{"formula": "Zr2Fe", "sg": "I4/mcm", "xc": "PET-OMat-S (machine-learned potential)", "average volume per atom [Å^3/atom]": 19, "measured": "volume 19.01 Å³/atom (diffraction)"}
{"formula": "trigonal ordered Ga0.5Al0.5N", "sg": "P3m1", "xc": "PBE", "average volume per atom [Å^3/atom]": 11}
{"formula": "monoclinic SnBaS2", "sg": "P21/c", "xc": "PBEsol", "average volume per atom [Å^3/atom]": 28, "measured": "volume 28.57 Å³/atom (diffraction)"}
{"formula": "wurtz-kesterite ZnAg2SiS4", "xc": "MACE-MPA-0+D3(BJ) (machine-learned potential)", "average volume per atom [Å^3/atom]": 21}
{"formula": "monoclinic ordered SnGe0.5Si3.5C", "sg": "Cm", "xc": "PBE", "average volume per atom [Å^3/atom]": 19}
{"formula": "monoclinic GaInSc10N12", "sg": "C2/m", "xc": "PBE", "average volume per atom [Å^3/atom]": 12}
{"formula": "orthorhombic ordered Sn0.5Si0.5O2", "sg": "Cmmm", "xc": "rigid-ion Morse (force field)", "average volume per atom [Å^3/atom]": 10}
{"formula": "3R-MoTe2", "sg": "R3m", "xc": "rev-vdW-DF2", "average volume per atom [Å^3/atom]": 25, "measured": "MoTe2 (P63/mmc): volume 24.96 Å³/atom (diffraction)"}
{"formula": "SrPtSb3", "sg": "Fmm2", "xc": "PBE", "average volume per atom [Å^3/atom]": 28}
{"formula": "cubic TiSnBa2O6", "sg": "Fm-3m", "xc": "RPBE", "average volume per atom [Å^3/atom]": 14}
{"formula": "hexagonal MoTiN2", "sg": "P-6m2", "xc": "PBEsol", "average volume per atom [Å^3/atom]": 10}
{"formula": "zinc-blende CdSe", "xc": "BLYP+D3(BJ)+SOC", "average volume per atom [Å^3/atom]": 29, "measured": "CdSe (P63mc): volume 28.05 Å³/atom (diffraction)"}
{"formula": "monoclinic ordered Mg0.2Zn0.6Cd0.2O", "sg": "Cm", "xc": "PBEsol", "average volume per atom [Å^3/atom]": 13}
{"formula": "rhombohedral ordered In1.5Ga0.5O3", "sg": "R3", "xc": "WC", "average volume per atom [Å^3/atom]": 12}
{"formula": "wolframite-type TaScO4", "sg": "P2/c", "xc": "r2SCAN", "average volume per atom [Å^3/atom]": 12}
{"formula": "monoclinic Sn3ZrSi4S2O14", "sg": "Pm", "xc": "LDA", "average volume per atom [Å^3/atom]": 12}
{"formula": "tetragonal AgYTe2", "sg": "P-421m", "xc": "PET-OMAD-S (machine-learned potential)", "average volume per atom [Å^3/atom]": 28}
{"formula": "orthorhombic CSi11", "sg": "Pmm2", "xc": "PBEsol", "average volume per atom [Å^3/atom]": 18}
{"formula": "SnGeSe2", "sg": "P21/m", "xc": "rev-vdW-DF2", "average volume per atom [Å^3/atom]": 26}
{"formula": "HfZrH4", "sg": "C2/m", "xc": "PBE", "average volume per atom [Å^3/atom]": 9}
{"formula": "hexagonal SnGaAg6", "sg": "P-6m2", "xc": "PBEsol", "average volume per atom [Å^3/atom]": 17}
{"formula": "Bi4PO4Cl", "sg": "C2/m", "xc": "PBE", "average volume per atom [Å^3/atom]": 19}
{"formula": "baddeleyite-type HfO2", "xc": "SevenNet-l3i5+D3(BJ) (machine-learned potential)", "average volume per atom [Å^3/atom]": 11, "measured": "volume 11.53 Å³/atom (diffraction)"}
{"formula": "orthorhombic ordered AlP0.75As0.25", "sg": "I212121", "xc": "PBE", "average volume per atom [Å^3/atom]": 21}
{"formula": "rhombohedral In2ZnS4", "sg": "R3m", "xc": "LDA", "average volume per atom [Å^3/atom]": 22, "measured": "volume 22.65 Å³/atom (diffraction)"}
{"formula": "tetragonal ordered SrZr0.5Ti0.5O3", "sg": "P4/mmm", "xc": "SevenNet-0 (machine-learned potential)", "average volume per atom [Å^3/atom]": 14}
{"formula": "Pb5S4Se", "sg": "C2/m", "xc": "PET-MAD-S 1.6 (machine-learned potential)", "average volume per atom [Å^3/atom]": 27}
{"formula": "tetragonal WNbC2", "sg": "P4/mmm", "xc": "PET-MAD-S 1.6 (machine-learned potential)", "average volume per atom [Å^3/atom]": 11}
{"formula": "GaAlAs2", "sg": "P3m1", "xc": "PET-OMAD-S (machine-learned potential)", "average volume per atom [Å^3/atom]": 23}
{"formula": "monoclinic ordered Hf0.5Ti0.5Si", "sg": "P21/m", "xc": "PBE", "average volume per atom [Å^3/atom]": 16}
{"formula": "hexagonal Ni2Ge", "sg": "P63/mmc", "xc": "PBE", "average volume per atom [Å^3/atom]": 12}
{"formula": "hexagonal Co3Ir", "sg": "P-6m2", "xc": "SevenNet-l3i5 (machine-learned potential)", "average volume per atom [Å^3/atom]": 12}